First-principles data

With r²SCAN, we obtain for Mg2GaIn3O8 [R-3m] a V/N of 12.2 Å3/atom.

In experiments on Fe0.5Ni0.5 (alloy, Fm-3m), the saturation moment per atom is 1.65 μB (magnetisation). With GGA-PBE, we obtain for NiFe [P4mm] a net magnetization of 1.60 Bohr magnetons per atom.

Calculations on Ru₂CoNiSi₈ [Cm] with GGA-PBEsol yield a formation enthalpy of -0.50 eV atom⁻¹.

Calculations on ordered MgS₀.₅Se₀.₅ [R3m] with GGA-PBEsol yield a V/N of 24.3 Å3/atom.

With GGA-PBE, we obtain for ordered Ta₀.₅Nb₀.₅N [P3m1] a formation enthalpy of -0.78 eV atom⁻¹.

With GGA-PBE, we obtain for ZrTi₂PtSi₄ [Pm] a shortest Zr–X distance (X in the first shell) of 2.682 Å and a longest Zr bond length in the first coordination shell of 2.719 Å.

Calculations on ordered ReS₁.₅Te₀.₅ [P3m1] with LDA (VWN) yield a N(E) within ~0.2 eV of EF of 0.798 states/eV per atom, a spin polarisation of the electronic states near the Fermi level of 7.14 % and a maximum local spin moment of 0.192 Bohr magnetons.

Calculations on PbCaSb4O12 [P-31m] with r²SCAN yield a theoretical band gap of 2.83 eV.

With WC, we obtain for MnZnSeTe [P3m1] (remark: not the ground state) a N(E) within ~0.2 eV of EF of 0.284 states/eV per atom, an average vF of 3.372 10⁵ m/s, a spin polarisation of the electronic states near the Fermi level of -3.09 % and a maximum local spin moment of 4.453 Bohr magnetons.

With GGA-PBEsol, we obtain for CoCuBC [Amm2] a lattice parameter along the a axis of 2.703 Å, a lattice constant b of 3.278 Å, a unit-cell parameter c of 7.255 Å, a density ρ of 7.507 g/cc and a mean nearest-neighbour (NN) spacing of 1.824 Å.

With MACE-MPA-0 (machine-learned potential), we obtain for PtNi3Al4 [Cmmm] (+4.5% shear strain between [001] and [010]) an E(ε) − E(0) of 8.173 meV/atom and a shear stress σs of 4.580 GPa.

With PET-MAD-S 1.6 (machine-learned potential), we obtain for Rb2PbCdBr6 [P4/mmm] a lowest zone-center optical phonon frequency (negative if imaginary) of -38.89 cm^-1.

Calculations on GeSiO4 [F-43m] with GGA-PBEsol (remark: without LO-TO splitting) yield a top zone-centre optical mode of 1144 cm^-1.

With revPBE, we obtain for a sheet of CuO (+2.4% uniaxial strain in its plane, at right angles to a shortest lattice vector) a theoretical band gap of 0.00 eV.

Calculations on CaCrGeO₅ [C2/c] with PBE+U yield a net magnetization of 0.25 Bohr magnetons per atom.

With GGA-PBEsol, we obtain for PdPtNi₂ [P2/m] a V/N of 12.8 Å3/atom.